DFT results

Q: What does PBEsol give for Mg7S5Se2 in I-4m2, no. 119?
A: The cell volume per atom is 23.5 Å³ per atom.

Task: estimate the PBE result for alpha2-trititanium aluminide (-2.25% biaxial strain in the (0001) plane) (remark: without LO-TO splitting).
Answer: ω_max(Γ) 334 cm-1

Task: estimate the r²SCAN result for wurtzite indium(III) antimonide in P63mc, no. 186 (started as Cmc21).
Answer: theoretical density 5.570 g/cm^3, mean nearest-neighbour (NN) spacing 2.838 Å, a 4.625 Å, unit-cell parameter c 7.614 Å and shortest interatomic distance involving In 2.838 Å
As measured, InSb (P63mc) has a = 4.571, c = 7.522 Å (nanostructure, X-ray diffraction). As measured, InSb (zinc blende, F-43m) has a density of 5.789 g/cm³.

Q: What does PET-OMat-S (machine-learned potential) give for MnZr3 in P4/mmm, no. 123?
A: The Voigt–Reuss–Hill shear modulus is 17.95 GPa, the Young's modulus (Voigt–Reuss–Hill average) is 50.83 GPa and the VRH Poisson's ratio is 0.416.

Q: What does PBEsol give for CdPbRb2Cl6 in P4/mmm, no. 123?
A: The average electron effective mass is 0.38 mₑ.

Task: estimate the GFN1-xTB (tight binding) result for NiCo3GeSi3 in R3, no. 146 (+1% biaxial strain in the (0001) plane).
Answer: strain energy per atom 1.656 meV atom⁻¹ and average in-plane normal stress (+ tensile, − compressive) 2.074 GPa

Q: What does GFN1-xTB (tight binding) give for In3Ga2AlN6 in P3m1?
A: The cell volume per atom is 15.0 Å³ per atom.

Task: estimate the PBEsol result for Ga2BSb3 in P3m1, no. 156.
Answer: Debye temperature Θ_D from the average sound velocity 289.3 K

Q: What does r²SCAN+rVV10 give for CuMnV2S7 in C2?
A: The DOS within ~0.4 eV of E_F is 0.402 states/eV per atom, the spin polarization P close to the Fermi level is 47.44 % and the largest local magnetic moment (spin contribution) is 3.545 μB.

Q: What does PBE+D3 give for Zn3MgO4 in Cm, no. 8?
A: The cell volume per atom is 12.3 Å³ per atom.

Q: What does r²SCAN give for HfSr2GeO6 in Fm-3m, no. 225?
A: The average electron effective mass is 0.44 mₑ.

Task: estimate the HSE06@PBE result for Na3OCl in Pm-3m (-1% biaxial strain in the (111) plane).
Answer: theoretical band gap 3.70 eV

Q: What does PBE give for HfSiC2 in P63mc (+1% biaxial strain in the (0001) plane)?
A: The min. optical phonon freq. at Γ (imag. as negative) is 30.59 cm-1.

Task: estimate the r²SCAN result for Al5PAs4 in Cm, no. 8 (on the lattice of Ga5PAs4) (remark: doubtful).
Answer: average electron effective mass 0.32 mₑ

Task: estimate the r²SCAN+D4 result for In3GaSe4 in Pm (-3.6% uniaxial strain along [100]).
Answer: average electron effective mass 0.13 mₑ

Task: estimate the rVV10 result for Sn4SSe3 in Pm, no. 6 (remark: doubtful: the k-mesh, or the interpolation on it, may be too coarse).
Answer: a 4.270 Å, lattice parameter b 4.251 Å, unit-cell parameter c 12.26 Å, theoretical density 5.552 g/cm^3 and mean nearest-neighbour (NN) spacing 2.942 Å

Task: estimate the PBEsol result for Pb2SrBaO6 in P4/mmm, no. 123.
Answer: theoretical density 7.910 g/cm^3, mean nearest-neighbour (NN) spacing 2.297 Å, a 4.258 Å, unit-cell parameter c 8.514 Å and average distance from the Pb site to its 6 nearest neighbors 2.129 Å

Q: What does LDA give for Zn2CdPAs in P4mm, no. 99?
A: The DOS within ~0.2 eV of E_F is 0.246 states/eV per atom.

Q: What does PBEsol give for VSc3KP4 in P-43m, no. 215?
A: The ΔE_f is -0.72 eV atom⁻¹.

Task: estimate the LDA result for copper(II) oxide in P42/mmc, no. 131 (+2.4% uniaxial strain along [001]).
Answer: DOS within ~0.2 eV of E_F 0.544 states/eV per atom, avg. Fermi velocity v_F 3.081 10⁵ m/s, strain energy per atom 4.588 meV atom⁻¹ and uniaxial stress (tension positive) 5.891 GPa

Q: What does PET-OMat-S (machine-learned potential) give for ZrHfPb2O6 in I4mm, no. 107 (-2% biaxial strain in the (110) plane)?
A: The cell volume per atom is 14.3 Å³ per atom.

Q: What does PBE+SOC give for GaTlSeTe in Cm, no. 8 (remark: doubtful: it includes the strain energy of another functional's geometry)?
A: The ΔE_f is -0.29 eV atom⁻¹.

Q: What does revPBE give for Hf in Im-3m (at 2 GPa)?
A: The cell volume per atom is 22.3 Å³ per atom.
In the lab, Hf (P63/mmc) at ambient pressure shows a volume of 22.38 Å³/atom (diffraction).

Task: estimate the EAM (force field) result for PdPt3 in P4/mmm.
Answer: cell volume per atom 14.9 Å³ per atom

Q: What does PBE give for Ta2ZrHfO8 in P-4m2, no. 115?
A: The ΔE_f is -2.87 eV atom⁻¹.

Q: What does r²SCAN give for Ga2In2SeTe3 in Fmm2, no. 42?
A: The a is 7.063 Å, the lattice parameter b is 11.76 Å, the unit-cell parameter c is 11.63 Å, the theoretical density is 5.714 g/cm^3, the mean nearest-neighbour (NN) spacing is 2.857 Å and the shortest bond length from In to its first coordination sphere is 2.611 Å.

Q: What does MACE-MPA-0 (machine-learned potential) give for Pt2W3Si4 in C2/m, no. 12?
A: The incompressibility is 254 GPa.

Q: What does PW91 give for silicon carbide in P63/mmc, no. 194 (+2% uniaxial strain along [11-20])?
A: The DOS within ~0.2 eV of E_F is 0.109 states/eV per atom.

Task: estimate the AM05 result for Sn2CuAgNi4 in Pm, no. 6 (remark: doubtful: it includes the strain energy of another functional's geometry).
Answer: ΔE_f -0.10 eV atom⁻¹

Q: What does PBEsol give for delafossite copper indium oxide in R-3m, no. 166 (-0.8% biaxial strain in the (11-20) plane)?
A: The unit-cell parameter c is 17.17 Å, the theoretical density is 6.429 g/cm^3, the mean nearest-neighbour (NN) spacing is 1.904 Å, the shortest bond length from In to its first coordination sphere is 2.171 Å, the maximum distance from In to its first-shell neighbors is 2.184 Å and the lattice strain perpendicular to the (11-20) planes is 0.852 %.
In the lab, unstrained CuInO2 (3-layer polytype, R-3m) shows a = 3.29, c = 17.39 Å (powder).

Q: What does PBE0@PBE give for Hg3CdBr8 in P-42m, no. 111?
A: The theoretical E_g^dir is 3.341 eV.

Task: estimate the MACE-MPA-0 (machine-learned potential) result for body-centered cubic vanadium.
Answer: incompressibility 185 GPa
As measured, V (Im-3m) has a bulk modulus of 155 GPa (bcc).